formula	space group	system	experiment	functional	result
Pt₂GeSi	Pmn2₁, orthorhombic	-	-	PBEsol	unit cell dimension a 3.638 Å; unit cell dimension b 5.707 Å; c-axis lattice parameter 5.993 Å; volumetric mass density 13.10 g/cm³; nearest-neighbor distance averaged over all atoms 2.460 Å; separation of the closest pair of atoms 2.424 Å
GaAlP2	I-42d	-	-	PBEsol	unit cell dimension a 5.455 Å; c-axis lattice parameter 10.91 Å
Ti3MnO8	P63mc	-	-	PBE	unit cell dimension a 5.934 Å; c-axis lattice parameter 8.832 Å
Ni3IrSi4	Pm	-	-	PBEsol	unit cell dimension a 5.179 Å; unit cell dimension b 3.359 Å; c-axis lattice parameter 5.739 Å; conventional-cell β 90.03 °
Zn₂SSe	P3m1, trigonal	-	-	PBE	unit cell dimension a 3.952 Å; c-axis lattice parameter 19.40 Å
Zr2Ag	I4/mmm	-	a = 3.246, c = 12.004 Å (MoSi2 type)	PBE	unit cell dimension a 3.259 Å; c-axis lattice parameter 12.08 Å
Pb₄SnSe₅	R-3m, rhombohedral	I_Se center (site 2 of 3), on 1 of 20 sublattice sites	-	PBEsol	unit cell dimension a 4.318 Å; c-axis lattice parameter 52.71 Å; average of the 6 shortest interatomic distances from the doping site 3.259 Å; volume change per atom 1.478 %
TiNiCd	P-62m	-	-	PBEsol	unit cell dimension a 7.430 Å; c-axis lattice parameter 2.804 Å; volumetric mass density 8.137 g/cm³; nearest-neighbor distance averaged over all atoms 2.642 Å; average nearest-neighbor distance around Cd (CN = 12) 2.779 Å
MgCd2ZnO4	P3m1	Al substituting for Cd (site 1 of 2), 1 in 8	-	PBE	unit cell dimension a 3.423 Å; c-axis lattice parameter 11.18 Å; average of the 4 shortest interatomic distances from the doping site 1.814 Å; volume change per atom -2.786 %
CuPt-ordered InGaP2	R3m	Zn substituting for In, 1 in 7	-	PBEsol	unit cell dimension a 3.958 Å; c-axis lattice parameter 19.64 Å; average of the 4 shortest interatomic distances from the doping site 2.336 Å; volume change per atom -2.206 %
BST50 (BaSrTi₂O₆)	R3m, rhombohedral	Ni_Ti center (site 1 of 2), on 1 of 8 sublattice sites	-	PBEsol	unit cell dimension a 5.539 Å; c-axis lattice parameter 13.58 Å; average of the 6 shortest interatomic distances from the doping site 1.919 Å; volume change per atom -1.821 %
Cd₂P₃I	C2/c, monoclinic	-	a = 8.243, b = 9.334, c = 7.516 Å (on the paper's own axes)	PBEsol	unit cell dimension a 8.216 Å; unit cell dimension b 9.260 Å; c-axis lattice parameter 7.477 Å; volumetric mass density 5.267 g/cm³; nearest-neighbor distance averaged over all atoms 2.452 Å; conventional-cell β 99.66 °